Computed values

formula & space group & experiment & functional & result \\
\hline
CsICl2 & P63/mmc & CsICl2 (R-3m): volume 35.27 Å³/atom (diffraction) & WC & volume 50.8 Å³/atom \\
Lu5ScWO12 & P1 & - & PET-OMAD-S (machine-learned potential) & bulk modulus 121 GPa \\